{"formula": "Mg3Sb2", "sg": "P-3m1", "xc": "PET-OMat-S (machine-learned potential)", "bulk modulus [GPa]": 42, "expt.": "bulk modulus = 38 GPa (trigonal CaAl2Si2-type, 300 K, equation of state fit to powder XRD)"}
{"formula": "In3V3N8", "sg": "#174", "xc": "PET-OMat-S (machine-learned potential)", "bulk modulus [GPa]": 106}
{"formula": "barium calcium tungstate", "sg": "#87", "xc": "PET-OMAD-S (machine-learned potential)", "bulk modulus [GPa]": 117}
{"formula": "YCu2Lu", "sg": "#225", "xc": "DFT (PBEsol)", "bulk modulus [GPa]": 83}
{"formula": "CoCuBC", "sg": "#38", "xc": "PET-OMat-S (machine-learned potential)", "bulk modulus [GPa]": 205}
{"formula": "fcc titanium", "xc": "DFT (PBEsol)", "bulk modulus [GPa]": 114, "expt.": "Ti (P63/mmc): bulk modulus = 105 GPa (polycrystal, 298 K)"}
{"formula": "Zr3GeSn2", "sg": "#8", "xc": "MACE-MPA-0 (machine-learned potential)", "bulk modulus [GPa]": 100}
{"formula": "InBNSb", "sg": "#160", "xc": "DFT (LDA)", "bulk modulus [GPa]": 101}
{"formula": "Y2AlN3", "sg": "Immm", "xc": "SevenNet-l3i5+D3(BJ) (machine-learned potential)", "bulk modulus [GPa]": 169}
{"formula": "PtNiAl3", "sg": "#156", "xc": "DFT (PBE)", "bulk modulus [GPa]": 140}
{"formula": "Ga2AlAs3", "sg": "#156", "case": "on the lattice of In2AlAs3", "xc": "DFT (PBE)", "bulk modulus [GPa]": 29}
{"formula": "BaSrHf2O6", "sg": "Pmm2", "xc": "MACE-MPA-0 (machine-learned potential)", "bulk modulus [GPa]": 160}
{"formula": "ordered In0.5Sc0.5N", "sg": "#156", "case": "on the lattice of InAlN2", "xc": "PET-MAD-S 1.6 (machine-learned potential)", "bulk modulus [GPa]": 252}
{"formula": "Sr2ZrSnO6", "sg": "#12", "xc": "DFT (LDA)", "bulk modulus [GPa]": 170}
{"formula": "rock-salt niobium carbide", "sg": "#225", "xc": "PET-OMat-S (machine-learned potential)", "bulk modulus [GPa]": 284, "expt.": "bulk modulus = 307 GPa (initial value from lattice parameter compression, shock-based marker pressure scale, high-pressure X-ray diffraction)"}
{"formula": "Ni2GaBi", "sg": "#31", "xc": "MACE-MPA-0 (machine-learned potential)", "bulk modulus [GPa]": 87}
{"formula": "Ni3Au", "sg": "#44", "xc": "EAM (force field)", "bulk modulus [GPa]": 140}
{"formula": "tetragonal molybdenum disilicide", "xc": "DFT (PBEsol)", "bulk modulus [GPa]": 220, "expt.": "bulk modulus = 210 GPa"}
{"formula": "Al4SbAs3", "sg": "Pmm2", "xc": "DFT (r2SCAN)", "bulk modulus [GPa]": 70}
{"formula": "LaSmCuO4", "sg": "#107", "xc": "MACE-MPA-0 (machine-learned potential)", "bulk modulus [GPa]": 130}
{"formula": "B2 TiRu", "sg": "#221", "xc": "DFT (PBE)", "bulk modulus [GPa]": 217}
{"formula": "Na2NbSbO6", "sg": "#148", "xc": "SevenNet-0 (machine-learned potential)", "bulk modulus [GPa]": 133}
{"formula": "CoPdPt", "sg": "#107", "xc": "EAM (force field)", "bulk modulus [GPa]": 238}
{"formula": "wurtzite aluminum antimonide", "xc": "revPBE", "bulk modulus [GPa]": 47, "expt.": "AlSb (F-43m): bulk modulus = 58.17 GPa"}